Q: What does a hybrid's calculation of manganese's light (HSE06 ΔSCF on r2SCAN+U's structure, scaled to measurement) give for triclinic CaGe₂O₅?
A: The photon energy of Mn(II) emission is 2.033 eV.

Task: estimate the DFT (r2SCAN) result for interstitial He in Hf4SiN3 in P63/mmc (remark: with the framework broken).
Answer: binding energy of an extra helium atom to the host lattice -2.46 eV

Task: estimate the r2SCAN+rVV10 result for Bi2MoO6 in C2/m.
Answer: magnetic moment per atom 0.00 Bohr magnetons per atom

Task: estimate the hybrid DFT (HSE06) result for Ba7PbTa32O88 in P312.
Answer: theoretical fundamental gap including spin–orbit effects 4.15 eV

Task: estimate the HSE06 with spin-orbit coupling result for MgBeSn₂As₄ in I-42m.
Answer: theoretical band-gap energy 0.74 eV

Q: What does hybrid DFT (HSE06) give for ZrSn₂O₆ in P4₂/mnm?
A: The HSE06 minimum same-k energy spacing from the lowest conduction band to the next near the conduction band minimum (up to 5 eV) is 0.44 eV.

Task: estimate the DFT (r2SCAN) result for ordered CaTe₀.₂₅S₀.₇₅ in Pm-3m.
Answer: volume per atom 25.6 Å^3/atom

Task: estimate the GW (G0W0@HSE06) result for Ag₂ZnSnTeSe₃ in Cm (start: HSE06).
Answer: theoretical band-gap energy 0.76 eV

Task: estimate the DFT (r2SCAN) result for YIn₂Pb in P4/mmm.
Answer: K0 58 GPa

Task: estimate the r2SCAN+rVV10 result for Li₂HgSiSe₄ in I-42m (remark: with most of the surface rearranged).
Answer: relative area of the {001} form in the equilibrium morphology 4.2 %

Task: estimate the DFT (r2SCAN) result for the (111) facet of Cu₇Ag in Fm-3m (remark: on the Cu side of (111), next to Cu).
Answer: H₂O dissociation barrier relative to the adsorbed molecule at the r2SCAN level 1.14 eV, r2SCAN H₂O(g) dissociative chemisorption barrier 0.82 eV, dissociative chemisorption energy of H₂O with fragments on neighbouring sites at the r²SCAN level -0.28 eV and ETS for H₂O dissociation in r2SCAN 0.822 eV

Q: What does DFT (r2SCAN) give for a dilute Pb dopant in Nb₂V₂C₃ in C2/m?
A: The enthalpy of solution of Pb is 5.73 eV, the ΔH_sol(Pb) at saturation is 5.73 eV and the ΔV per Pb atom is 6.1 Å3.

Task: estimate the r2SCAN+rVV10 result for the (01-13) facet of Mg₃TeSe₂ in P-3m1.
Answer: γ_surf 0.54 J/m²

Q: What does r2SCAN+rVV10 give for HfBr in R-3m?
A: The magnetic moment per atom is 0.00 Bohr magnetons per atom.

Q: What does the study of a defect (r2SCAN+rVV10, against HSE06's band edges) give for Na on Ge's site in Sc2GeTe4 in C2/m?
A: The energy of formation of the defect with the Fermi energy at the gap centre, in the growth limit that favours it is -0.39 eV and the defect formation energy at mid-gap on the lowest-energy site under the most favorable growth conditions is -0.39 eV.

Q: What does DFT (r2SCAN) give for Fe₂CoPdPt₄ in P4mm?
A: The crystal density is 15.61 g/cm3, the energy relative to competing phases is 37 meV/atom, the cohesive energy (E_coh) is 5.35 eV per atom and the total density of states (TDOS) at EF is 0.74 per eV per atom.

Q: What does r2SCAN+rVV10 give for R-13 (CClF₃) in Cmc2₁?
A: The K0 is 9 GPa.

Q: What does hybrid DFT (HSE06) give for BiMg₂O₄ in Pmna?
A: The theoretical band-gap energy is 1.97 eV.

Q: What does DFT (r2SCAN) give for Hf₃TaC₄ in P4/mmm?
A: The crystal density is 13.12 g/cm3, the energy relative to competing phases is 18 meV/atom, the cohesive energy (E_coh) is 8.22 eV per atom and the total density of states (TDOS) at EF is 0.18 per eV per atom.

Task: estimate the DFT (r2SCAN) result for the (11-3) surface of Pd6Ag3Ge in C2/m (slab: large).
Answer: hydrogen adsorption energy calculated with the r²SCAN functional -0.55 eV, sulfur adsorption energy calculated with the r²SCAN functional -1.343 eV and difference in adsorption energies (H minus S) at the r²SCAN level 0.79 eV

Q: What does r2SCAN, against HSE06's band edges give for scandium-site copper in La₃Sc₅O₁₂ in Ia-3d?
A: The donor ionization energy is 3.91 eV, the acceptor transition level relative to the valence band maximum is 2.05 eV and the distance of the deepest charge transition level from the closer band edge is 2.05 eV.

Q: What does DFT (r2SCAN) give for Li₃RuO₄ in P2/c?
A: The elongation of the equilibrium crystal habit is 1.1, the equilibrium crystal shape (ECS) flatness is 1.16, the area fraction of the dominant facet family in the Wulff shape is 20 %, the mean specific surface energy of the Wulff polyhedron is 1.024 J/m², the 5 nm particle formation energy is -1.735 eV per atom and the Wulff shape sphericity Ψ is 0.93.

Task: estimate the hybrid DFT (HSE06) result for AgBiBr₄ in P2/m.
Answer: theoretical band-gap energy 2.42 eV

Q: What does r2SCAN+rVV10 give for Ga2V3O8 in Cmce?
A: The ΔHf is -2.46 eV per atom.